According to HSE06+D3(BJ), neutral v_{Pt} (site 3 of 3) in ZrPt3TeSe7 (P3m1, trigonal) (36-atom cell) has a DOS near E_F (about ±0.4 eV) of 0.120 states/eV per atom.

According to MS-B86bl, neutral v_{Sr} (14-fold site) in Ga2Sr5Sb (Fmmm, orthorhombic) (32-atom cell) has a DOS near E_F (about ±0.4 eV) of 0.809 states/eV per atom.

At the WC level, Au_{Mn} in AlMn (Pm-3m, cubic) (1 in 16) shows a DOS near E_F (about ±0.4 eV) of 0.950 states/eV per atom and a near-E_F spin polarization of -34.74 %.

At the LDA level, a neutral Y-on-Ag antisite (6-fold site) in YAg5 (F-43m) (24-atom cell) shows a DOS near E_F (about ±0.4 eV) of 0.447 states/eV per atom.

According to PBEsol, neutral N_{i} in AuPt5Mg6 (P2/m, monoclinic) (24-atom cell) has a DOS near E_F (about ±0.4 eV) of 0.240 states/eV per atom.

According to PBEsol, neutral v_{P} (site 2 of 4) in ordered Hf0.25Zr0.75P (P3m1, trigonal) (32-atom cell) has a DOS near E_F (about ±0.4 eV) of 0.352 states/eV per atom.

According to rev-vdW-DF2+SOC, Ni4Co3Mn3 (P4mm, tetragonal) has a DOS near E_F (about ±0.4 eV) of 1.474 states/eV per atom, a maximum local spin moment of 1.637 Bohr magnetons and a magnitude of the largest atomic orbital magnetic moment of 0.083 Bohr magnetons.

At the PBEsol+SOC level, PuRu2Si2 (I4/mmm) shows a DOS near E_F (about ±0.4 eV) of 1.430 states/eV per atom, a maximum local spin moment of 4.454 Bohr magnetons and a magnitude of the largest atomic orbital magnetic moment of 2.585 Bohr magnetons.

According to r²SCAN, neutral v_{Sc} (next to 3 S) in Sc8PTe3S3 (R-3m, rhombohedral) (30-atom cell) has a DOS near E_F (about ±0.4 eV) of 0.501 states/eV per atom.

As measured, MnAlGe (P4/nmm) has an ordered moment of 1.4 μB (powder, for Mn, neutron diffraction). According to vdW-DF-cx, Cu2Sb-type MnAlGe (P4/nmm) has a DOS near E_F (about ±0.4 eV) of 0.574 states/eV per atom, a near-E_F spin polarization of -41.39 % and a maximum local spin moment of 1.744 Bohr magnetons.

According to r²SCAN, a neutral Ir-on-Si antisite (next to 8 Ru) in Ru7IrSi8 (Fmmm) (32-atom cell) (remark: doubtful) has a DOS near E_F (about ±0.4 eV) of 0.393 states/eV per atom.

At the HSE12s level, a neutral Pd vacancy in SrPd3CuB (P6/mmm) (36-atom cell) shows a DOS near E_F (about ±0.4 eV) of 0.267 states/eV per atom.

At the r²SCAN level, a neutral Ti-on-Au antisite (13-fold site) in Ti4MnAu3 (P4/mmm) (32-atom cell) shows a DOS near E_F (about ±0.4 eV) of 0.738 states/eV per atom, a near-E_F spin polarization of 14.84 % and a maximum local spin moment of 1.475 Bohr magnetons.

At the HSE03 level, LaScRhSi2 (I-4m2) shows a DOS near E_F (about ±0.4 eV) of 0.360 states/eV per atom.

At the HSE06 level, neutral Ti_{V} (site 1 of 2) in V5TiSb2 (P-4m2, tetragonal) (32-atom cell) shows a DOS near E_F (about ±0.4 eV) of 0.646 states/eV per atom.

According to rMS-RPBEl, Ni_{Nb} in D022 Al3Nb (1 in 9) has a DOS near E_F (about ±0.4 eV) of 0.191 states/eV per atom.